DFT results

Crystal & Symmetry & System & Method & Remark & Result & measured \\
\hline
InGeTe3 & R-3, No. 148 & temperature: 300 & HSE06+D3 & - & lattice thermal conductivity along c at 300 K by the Boltzmann equation in HSE06 0.81 W/(m K) & thermal conductivity = 1.083 W/(m K) (polycrystal, 300 K, less the electrons' part, total conductivity less the Wiedemann-Franz electronic part) \\
BeHCl & C2/m, No. 12 & - & r2SCAN+rVV10 & - & calculated least direct gap 5.47 eV & - \\
MgCdZn2Se4 & I-4, No. 82 & - & DD-RSH-CAM with spin-orbit coupling & - & calculated excess of the least direct gap over the band gap by DD-RSH-CAM 0.00 eV & - \\
(110)-oriented MoSi2-type Hf2Cu surface & I4/mmm, No. 139 & - & r2SCAN meta-GGA & - & work function 3.98 eV & - \\
MgBe3Te4 & P-43m & - & r2SCAN meta-GGA & - & shear modulus 29 GPa; Young's modulus 73 GPa & - \\
Sr4V3O10 & I4/mmm, No. 139 & wavelength: 633, thickness: 10 & r2SCAN+U & - & contrast of the reflectance between polarisations at 633 nm 12 points; redness a* less yellowness b* 7.2 & - \\
Ga5As3Te3 & Cm, No. 8 & - & r2SCAN meta-GGA & - & density 5.45 g/cm³; energy above competing phases 29 meV/atom; cohesive energy 3.09 eV/atom & - \\
Mg4CdSe5 & I-4 & temperature: 300 & derived from AMSET without the carriers' screening of phonons (r2SCAN's bands fitted to HSE06's, with spin-orbit coupling), and from the phonons' Boltzmann equation (r2SCAN+rVV10) & - & peak figure of merit with electrons at 600 K for the lattice scaled from 300 K 0.054 & - \\
BaHfSi3O9 & P-6c2, No. 188 & temperature: 300, mass of: Ba, mass: 40.0 & Boltzmann equation in r2SCAN, with Ba's mass set to 40 & - & share of the lattice thermal conductivity that is tunnelling between modes at 300 K by the Boltzmann equation in r2SCAN, with one element's mass changed 9.75 %; share of the heat-carrying phonons' scattering that is by four-phonon collisions at 300 K by the Boltzmann equation in r2SCAN, with one element's mass changed 10.0 %; free path beyond which half of the heat is carried at 300 K by the Boltzmann equation in r2SCAN, with one element's mass changed 40.8 nm; lattice thermal conductivity along a at 300 K by the Boltzmann equation in r2SCAN, with one element's mass changed 3.05 W/(m K); lattice thermal conductivity along b at 300 K by the Boltzmann equation in r2SCAN, with one element's mass changed 3.05 W/(m K); lattice thermal conductivity along c at 300 K by the Boltzmann equation in r2SCAN, with one element's mass changed 4.89 W/(m K) & - \\
Lu3Os & Pnma, No. 62 & - & r2SCAN meta-GGA & - & magnetic moment 0.00 μB/atom & - \\
LiNbO3-type FeScO3 & R3c, No. 161 & - & r2SCAN+U, with HSE06's ε∞ & - & highest vibration at Γ, with the longitudinal shift 713 cm⁻¹ & - \\
B4 magnesium selenide & - & - & r2SCAN meta-GGA & - & lattice thermal conductivity in its best direction at 300 K by the Boltzmann equation in r2SCAN 27.47 W/(m K) & - \\
Sr2Pd2Zn15 & R-3m, No. 166 & - & r2SCAN meta-GGA & - & resistivity at 300 K of a square wire 8 nm wide in r2SCAN 30.9 μΩ cm & - \\
Cu2BeGeS4 & I-42m, No. 121 & - & HSE06 hybrid DFT & - & calculated least direct gap 1.73 eV; density 4.03 g/cm³; energy above competing phases 18 meV/atom & - \\
Cu2CdSnSeS3 & Cm, No. 8 & - & r2SCANh & - & calculated band gap 0.90 eV & - \\
orthorhombic dysprosium indate & - & - & r2SCAN+rVV10 & without LO-TO splitting & highest zone-center phonon 637 cm-1 & - \\
DyCu4In & F-43m, No. 216 & - & r2SCAN meta-GGA & - & volume 15.3 Å³/atom & - \\
Fe7Ni2 & P-3m1, No. 164 & - & r2SCAN meta-GGA & - & formation energy -0.04 eV/atom & - \\
KScW2O8 & C2/m & - & HSE06 hybrid DFT & - & magnetic moment 0.00 μB/atom & - \\
Rb2Ba(CO3)2 & R-3m, No. 166 & - & r2SCAN meta-GGA & - & volume 17.2 Å³/atom & - \\
barium arsenate (Ba3(AsO4)2) & R-3m, No. 166 & - & HSE06 hybrid DFT & - & lattice thermal conductivity along a at 300 K by the Boltzmann equation in HSE06 0.92 W/(m K); lattice thermal conductivity along b at 300 K by the Boltzmann equation in HSE06 0.92 W/(m K); lattice thermal conductivity along c at 300 K by the Boltzmann equation in HSE06 1.16 W/(m K); free path beyond which half of the heat is carried at 300 K by the Boltzmann equation in HSE06 2.3 nm; mean lattice thermal conductivity with one isotope of each element at 300 K by the Boltzmann equation in HSE06 1.00 W/(m K); share of the heat-carrying phonons' scattering that is by four-phonon collisions at 300 K by the Boltzmann equation in HSE06 32.1 % & - \\
Fe3Ag & Pm-3m & (100) surface & r2SCAN meta-GGA & - & surface energy 1.75 J/m2 & - \\
ZrTiPd & Amm2 & (010) surface & r2SCAN meta-GGA & - & work function 3.87 eV & - \\
Ag2CdGeTe2Se2 & C2 & - & r2SCAN meta-GGA & - & volume 29.2 Å³/atom & - \\
KNb4O4F2 & P4/mmm & - & r2SCAN meta-GGA & - & shear modulus 83 GPa; Young's modulus 210 GPa & - \\
tetragonal pentatantalum trisilicide & - & - & Eliashberg theory (on r2SCAN's linear response, with PBEsol's spin-orbit correction) & - & Sommerfeld coefficient γ in r2SCAN, with any correction for spin-orbit coupling 8.09 mJ/(mol K²); superconducting temperature by anisotropic Eliashberg theory in r2SCAN, with any correction for spin-orbit coupling 0.0 K; electron-phonon coupling λ 0.34; superconducting temperature by isotropic Eliashberg theory 0.0 K; product of λ and the phonons' mean square energy in r2SCAN, with any correction for spin-orbit coupling 151 meV²; logarithmic mean energy of the phonons that couple in r2SCAN, with any correction for spin-orbit coupling 16.8 meV & - \\
cubic perovskite barium ruthenate & - & - & r2SCAN meta-GGA & - & magnetic moment 0.44 μB/atom & saturation moment per atom = 0.16 μB (3C cubic perovskite) \\
NaAs & P2_12_12_1, No. 19 & - & r2SCAN meta-GGA & - & lattice thermal conductivity along a at 300 K by the Boltzmann equation in r2SCAN 1.09 W/(m K); lattice thermal conductivity along b at 300 K by the Boltzmann equation in r2SCAN 0.63 W/(m K); lattice thermal conductivity along c at 300 K by the Boltzmann equation in r2SCAN 0.64 W/(m K); free path beyond which half of the heat is carried at 300 K by the Boltzmann equation in r2SCAN 8.4 nm; mean lattice thermal conductivity with one isotope of each element at 300 K by the Boltzmann equation in r2SCAN 0.79 W/(m K); share of the heat-carrying phonons' scattering that is by four-phonon collisions at 300 K by the Boltzmann equation in r2SCAN 13.7 % & - \\
(10-17)-oriented Sn5Te4S surface & R3m, No. 160 & - & r2SCAN+rVV10 & - & surface energy 0.34 J/m2 & - \\
cubic perovskite ScRh3B & - & - & r2SCAN meta-GGA & - & bulk modulus 214 GPa & - \\
YScAl2C2O2 & R-3m, No. 166 & - & r2SCAN meta-GGA & - & bulk modulus 173 GPa & - \\
HfZrO & P2_1/c, No. 14 & - & r2SCAN meta-GGA & - & product of λ and the phonons' mean square energy in r2SCAN 172 meV²; logarithmic mean energy of the phonons that couple in r2SCAN 19.9 meV; depairing current density without defects 0.00 MA/cm² & - \\